According to DFT-r2SCAN, Cd3Se2Te (Imm2) has a lowest optical phonon at the zone centre (negative if imaginary) of 37.88 cm⁻¹.

According to DFT-PBEsol, monoclinic Co1 Fe2 Mn2 Pd1 (P2/m) (remark: doubtful) has a net magnetic moment of 0.1 μB per atom.

At the PET-MAD-S 1.6+D3(BJ) (machine-learned potential) level, tetragonal Cu2 Sr1 Te2 (I4/mmm) (-2.4% uniaxial strain along [100]) shows a lowest optical phonon at the zone centre (negative if imaginary) of 56.22 cm⁻¹.

According to DFT-HSE06, PdNiBi (P-62m) has a volume of 17 Å³ per atom.

According to PET-OMat-S (machine-learned potential), monteponite (CdO) (remark: without LO-TO splitting) has a highest zone-center phonon frequency of 232 cm⁻¹. Experiment gives it a highest zone-centre phonon of 262 cm⁻¹ (rocksalt, infrared measurements).

At the DFT-r2SCAN level, tetragonal Hf2 O5 Sc2 Se2 (I4/mmm) (remark: without LO-TO splitting) shows a highest zone-center phonon frequency of 855 cm⁻¹.

According to MS-B86bl, Mg2Bi2S4IBr (Cm) has a formation energy of -0.8 eV per atom.

At the EV93 level, monoclinic K1 O2 Rb1 Tl2 (Cm) (-0.8% biaxial strain in the (010) plane) shows a mean electronic relative permittivity of 4.706 and a long-wavelength refractive index (mean over directions) of 2.169.

At the DFT-r2SCAN level, B2 IrAl (Pm-3m) (+0.75% biaxial strain in the (110) plane) shows a lowest optical phonon at the zone centre (negative if imaginary) of 277.3 cm⁻¹.

According to DFT-PBEsol, monoclinic Ga1 In1 S1 Te2 (Cc) has a calculated band gap of 1.2 eV.

At the AM05 level, orthorhombic In1 O4 V1 (Cmcm) shows a volume of 14 Å³ per atom. As measured, it has a volume of 13.53 Å³/atom (diffraction).

According to DFT-PBEsol, monoclinic Cu2 S2 Si1 Te2 Zn1 (C2) has a lowest optical phonon at the zone centre (negative if imaginary) of 63.93 cm⁻¹.

At the DFT-HSE06 level, monoclinic Li2 N9 Na1 (C2/m) (remark: doubtful: it includes the strain energy of another functional's geometry) shows an energy of mixing from NaN3 and LiN3 in the R-3m structure of 8.228 meV/atom.

At the DFT (LDA) level, tetragonal Ag1 Al1 Te2 (P-4m2) shows a bulk modulus of 56 GPa.

At the DFT-r2SCAN level, Sc3Se2P2 (C2/m) shows a volume of 22 Å³ per atom.

At the PET-OMat-S (machine-learned potential) level, cubic Co2 Mn1 Pb1 (Fm-3m) shows a lowest optical phonon at the zone centre (negative if imaginary) of 171.3 cm⁻¹.

At the DFT (LDA) level, monoclinic Cd2 Na2 Sn1 Te4 (C2/m) (remark: doubtful) shows a hole mass (harmonic mean over directions) of 0.372 m_e.

According to DFT-HSE06, tetragonal Ge1 P1 Ta1 (P4/nmm) (remark: without LO-TO splitting) has a highest zone-center phonon frequency of 372 cm⁻¹.

At the r2SCAN+rVV10 level, orthorhombic Mg1 O6 Pt3 (Cmmm) shows a calculated smallest direct gap of 0.563 eV.

According to PET-OMat-S (machine-learned potential), α-VIr (-1.2% uniaxial strain along [010]) has a lowest optical phonon at the zone centre (negative if imaginary) of 105.3 cm⁻¹.

At the DFT-PBEsol level, tetragonal Cd1 P4 Si2 Zn1 (I-4) shows a volume of 20 Å³ per atom.

At the DFT-r2SCAN level, 1T-PdSe2 (+2% uniaxial strain along [0001], other dimensions held) (remark: without LO-TO splitting) shows a highest zone-center phonon frequency of 232 cm⁻¹. Measurements on unstrained PdSe2 (orthorhombic puckered pentagonal layered, Pbca) find a highest zone-centre phonon of 271.5 cm⁻¹ (300 K, Raman).

At the DFT-r2SCAN level, hexagonal Hf1 Zn3 (P6_3/mmc) shows a density of states within about 0.2 eV of the Fermi level of 0.396 states/eV per atom.

At the rVV10 level, triclinic Ga3 In3 S2 Se1 Te3 (P1) shows a bulk modulus of 24 GPa.

At the MACE-MPA-0 (machine-learned potential) level, La2Au3Sb (Pmm2) shows a formation energy of -0.9 eV per atom.

At the DFT-r2SCAN level, orthorhombic Al1 As1 Ga2 Sb2 (Imm2) shows a volume of 27 Å³ per atom.

At the DFT-HSE06 level, monoclinic O4 Pb1 Sr2 (P2_1/m) (on the lattice of Sr2GeO4) shows a calculated smallest direct gap of 3.472 eV. In the lab, O4 Pb1 Sr2 (Pbam) shows an optical gap of 1.75 eV (roughly, at room temperature, by diffuse reflectance, on a powder).

According to DFT-r2SCAN, Li4SSe (P4/mmm) has a hole mass (harmonic mean over directions) of 0.716 m_e.

According to DFT-r2SCAN, orthorhombic Be1 Te2 Zn1 (Pmc2_1) has a hole mass (harmonic mean over directions) of 0.355 m_e.

At the rev-vdW-DF2 level, orthorhombic Cd3 Mg1 Te4 (Pmm2) shows a calculated band gap of 0.9 eV.

At the TM level, L12 TaRh3 (+2.4% uniaxial strain along [001]) shows a calculated band gap of 0.0 eV.

According to HISS, InBiS4 (P2/c) has a calculated band gap of 0.8 eV.